First-principles data

SrMgSnSe4 (Fdd2), on the r2SCAN+rVV10 structure by LC-ωPBE -> calculated least direct gap 7.48 eV
CsErZnSe3 (Cmcm) by revTPSS -> volume 29.8 Å³/atom; vs measured: volume = 29.45 Å³/atom (153 K, diffraction)
wolframite-type magnesium molybdate by r²SCAN+D4 -> lattice constant a 4.676 Å, lattice constant b 5.679 Å, lattice constant c 4.873 Å, cell angle β 89.94 degrees
siderite (FeCO3) (R-3c) by B3LYP (remark: in its own antiferromagnetic order) -> net moment 0.00 μB/atom
cubic yttrium oxide (Ia-3) by BLYP -> volume 15.6 Å³/atom; vs measured: volume = 14.90 Å³/atom (295 K, diffraction)
copper(I) azide (CuN3) (I41/a) by revPBE (remark: of the electrons alone, at long wavelengths) -> refractive index 1.55, birefringence 0.786
C15 GdFe2 (Fd-3m) by BEEF-vdW -> volume 16.9 Å³/atom
zinc blende cadmium sulfide (F-43m) by revPBE -> isotropic shear modulus 17.5 GPa, isotropic Young's modulus 46.9 GPa, isotropic Poisson's ratio 0.339, elastic constant C11 62.0 GPa, elastic constant C12 42.0 GPa, elastic constant C13 42.0 GPa; vs measured: CdS (P63mc): shear modulus = 15 GPa, Young's modulus = 45 GPa, Poisson's ratio = 0.364 (isotropic average of measured elastic constants)
pyrite FeS2 (Pa-3) by r²SCAN+D4 -> spin moment of Fe 0.00 μB
natalyite (NaVSi2O6) by PBE+U -> volume 11.1 Å³/atom; vs measured: volume = 10.67 Å³/atom (diffraction)
aluminum oxychloride (AlOCl) (Pmmn) by SCAN -> calculated least direct gap 6.94 eV
rock salt ytterbium telluride by PBE (remark: the same as without the splitting, since it is a metal in PBE) -> highest phonon at Γ with LO-TO splitting 111 cm⁻¹; vs measured: zone-centre LO phonon = 145 cm⁻¹ (IR)
sodium trititanate (Na2Ti3O7) (P21/m) by SCAN (remark: without LO-TO splitting) -> top optical phonon 918 cm-1
rhombohedral bismuth ferrite by optB88-vdW -> isotropic shear modulus 37.5 GPa, isotropic Young's modulus 101 GPa, isotropic Poisson's ratio 0.348, elastic constant C11 216 GPa, elastic constant C12 126 GPa, elastic constant C13 56.6 GPa; vs measured: C11 = 215 GPa (by acoustic pump-probe spectroscopy, on a single crystal)
matlockite-type bismuth oxybromide by revPBE (remark: it relaxed far from the starting structure) -> highest phonon at Γ with LO-TO splitting 485 cm⁻¹
cotunnite-type SrH2 (Pnma) by PBE+D3 -> calculated band gap 3.10 eV
klockmannite CuSe (P63/mmc) by r²SCAN+D4 -> lattice constant a 3.968 Å, lattice constant c 17.251 Å; vs measured: a = 3.94, c = 17.25 Å (klockmannite, approximately B18 type, subcell; superstructure a'=12a)
AgIO3 (Pca21) by r²SCAN+D3 -> calculated least direct gap 2.75 eV; vs measured: band gap = 3.4 eV (approximate value)
thorium sesquisulfide (Th2S3) (Pnma) by B3LYP -> calculated least direct gap 0.43 eV
B19 TiPt by SCAN (remark: in its own antiferromagnetic order) -> net moment 0.00 μB/atom
rock salt sodium fluoride by PET-MAD, harmonic, on a structure that the potential relaxed and DFT didn't -> TO phonon at Γ 270 cm⁻¹; vs measured: zone-centre TO phonon = 245 cm⁻¹ (rock-salt, far-IR reflectance)
skutterudite cobalt triarsenide by revPBE -> energy of formation -0.23 eV/atom
rutile CrO2 (P42/mnm) by PBE0 -> energy of formation -1.89 eV/atom; vs measured: formation enthalpy = -139 kcal/mol (298 K)
rock-salt LiCl (Fm-3m) by HSE06 (remark: of the electrons alone, at long wavelengths) -> refractive index 1.68, birefringence 0.000; vs measured: refractive index = 1.662 (at 589.3 nm, immersion method)